Within GGA-PBEsol, In1 Pd8 (I4/mmm) is found to have a bulk modulus K of 191 GPa. Within GGA-PBEsol, the (100) surface of ordered Cd0.5Zn0.5S0.5Se0.5 (Pmn2_1) (14.2 Å film) is found to have a calculated bandgap energy of 1.62 eV. In experiments on Cd0.5Zn0.5S0.5Se0.5 (wurtzite, P63mc), the band gap is 2.45 eV (film, 300 K, optical transmission). Within MS0, the (110) surface of Fe1 Ti4 Zn1 (P4/mmm) (8.3 Å film) is found to have an electronic density of states near the Fermi level (within about 0.2 eV) of 0.748 states/eV per atom, a spin polarization around the Fermi energy of -2.87 % and a maximum site-projected spin moment of 1.152 μB. Within HSE06, the (10-10) surface of Ta2W9Mo (P-3m1) (11.6 Å film) is found to have an E_vac − E_F of 4.18 eV. Within HSE06, the (001) surface of Nb1 W1 (P4/nmm) (19.4 Å film) is found to have an E_vac − E_F of 3.98 eV. Within rMGGAC, O3 Sb1 Y1 (R3m) is found to have a m_e* of 0.68 m_e. Within GGA-PBEsol, the (010) surface of Cu3Nb2O8 (P-1) (14.4 Å film) (remark: not the ground state; doubtful) is found to have a surface energy per unit area of 2.14 J/m2. Pd at the Au position in Au1 Bi1 La1 (P6_3/mmc) (1 in 12) was studied in r²SCAN+rVV10, where its substitutional energy equals -0.12 eV. The (101) surface of Ir5 Mo1 V4 (P4/mmm) (10.8 Å film) was studied in SCAN+rVV10 (remark: doubtful: it includes the strain energy of another functional's geometry), where its surface energy per unit area equals 3.44 J/m2. Hf1 Pt1 S3 Se1 (Pm) was studied in HSE03, where its calculated bandgap energy equals 1.35 eV. Ag at the Mg position in Mg1 Rh1 Y1 (Pnma) (1 in 8) was studied in GGA-PBEsol, where its electronic density of states near the Fermi level (within about 0.4 eV) equals 0.490 states/eV per atom. Within DD-RSH-CAM, Ag2 Ge1 S4 Sr1 (I222) is found to have a calculated largest energy gap near the Fermi level of 1.913 eV and a calculated gap between the highest occupied and lowest unoccupied levels of 1.913 eV. In experiments on Ag2 Ge1 S4 Sr1 (tetragonal Ag2BaGeS4 type, I-42m), the band gap is 1.73 eV (powder, diffuse reflectance). Within r²SCAN+rVV10, Cr3Rh5 (Amm2) is found to have an electronic density of states near the Fermi level (within about 0.4 eV) of 1.089 states/eV per atom, a spin polarization around the Fermi energy of 48.23 % and a maximum site-projected spin moment of 2.946 μB. C at the Si position (site 7 of 7) in Ge2 Si7 Sn3 (P3m1) (1 in 21) was studied in HISS, where its calculated largest energy gap near the Fermi level equals 0.919 eV and its calculated gap between the highest occupied and lowest unoccupied levels equals 0.919 eV. Within GGA-PBEsol, the (11-20) surface of As1 Be1 Li1 (P6_3mc) (5.8 Å film) is found to have a surface energy per unit area of 0.95 J/m2. Within HSE06, the (100) surface of Pt1 Si2 Zr2 (P4/mbm) (6.3 Å film) (remark: doubtful: it includes the strain energy of another functional's geometry) is found to have a surface energy per unit area of 2.01 J/m2. Within r²SCAN, Ag substituting for Nb in Nb3Te4 (P63/m) (1 in 12) is found to have an a of 10.88 Å, a lattice parameter c of 3.730 Å, a ⟨d⟩ from the doped site to its 8 NNs of 2.987 Å and a volume change per atom of 1.899 %. P at the O position (3-fold site) in O4 W1 Zn2 (C2/c) (1 in 16) was studied in rev-vdW-DF2, where its calculated gap between the highest occupied and lowest unoccupied levels equals 0.000 eV. The (110) surface of K2 Li2 Sn1 Te4 (Fmm2) (4.3 Å film) was studied in HSE06, where its calculated bandgap energy equals 2.30 eV. Within GGA-PBEsol, the (010) surface of Ge1 Pd5 Pt1 Si2 (Amm2) (16.7 Å film) is found to have an E_vac − E_F of 4.77 eV. Sn at the vanadium position (site 1 of 2) in Nb2 O11 Sr1 V2 (Cm) (1 in 4) was studied in HSE06, where its a equals 9.516 Å, its unit-cell edge length b equals 5.631 Å, its lattice parameter c equals 9.553 Å, its ⟨d⟩ from the doped site to its 4 NNs equals 1.928 Å and its volume change per atom equals 2.043 %. The (10-10) surface of WMoC (P-3m1) (7.9 Å film) was studied in LDA, where its E_vac − E_F equals 3.59 eV. Within r²SCAN+rVV10, a neutral Cd vacancy (site 3 of 7) in Cd7ZnS5Se3 (P3m1) (48-atom cell) (remark: doubtful: the moment doesn't fit the electron count, so bands are partly filled on this k-mesh) is found to have a calculated largest energy gap near the Fermi level of 1.064 eV and a calculated gap between the highest occupied and lowest unoccupied levels of 0.000 eV. Within HSE06, Ba1 Li1 P1 (P-6m2) is found to have a calculated largest energy gap near the Fermi level of 1.391 eV and a calculated gap between the highest occupied and lowest unoccupied levels of 1.391 eV. The (100) surface of Bi2 Mg2 Sr1 (C2/m) (9.8 Å film) was studied in HSE06, where its calculated bandgap energy equals 0.00 eV. Within GGA-PBEsol, the (110) surface of Cl6 Cs2 Fe1 Li1 (Fm-3m) (14.1 Å film) (remark: not the ground state) is found to have a surface energy per unit area of 0.17 J/m2. Within r²SCAN, a neutral Cs-site vacancy in As3 Cd1 Cs1 Mg3 (Pmm2) (32-atom cell) is found to have a calculated largest energy gap near the Fermi level of 1.586 eV and a calculated gap between the highest occupied and lowest unoccupied levels of 0.000 eV. Within HSE06, the (100) surface of Ca1 Rh2 Si2 (I4/mmm) (4.0 Å film) is found to have a calculated bandgap energy of 0.00 eV. Neutral interstitial Li in H1 Mn1 Ni1 O3 (Cmc2_1) (24-atom cell) was studied in GGA-PBEsol (remark: doubtful), where its cell spin magnetic moment equals 0.479 μB and its maximum site-projected spin moment equals 3.229 μB. The (100) surface of Hf1 N2 Ti2 (Immm) (4.6 Å film) was studied in HSE06, where its calculated bandgap energy equals 0.00 eV. A neutral Pd-site vacancy in Ga3 Pd1 Sc4 (Pmm2) (32-atom cell, from the pure elements) was studied in LDA (remark: doubtful: it includes the strain energy of another functional's geometry), where its E_form equals 2.71 eV. Ca2 O4 Sr1 Zn1 (Cmcm) was studied in optB88-vdW, where its calculated largest energy gap near the Fermi level equals 3.072 eV and its calculated gap between the highest occupied and lowest unoccupied levels equals 3.072 eV.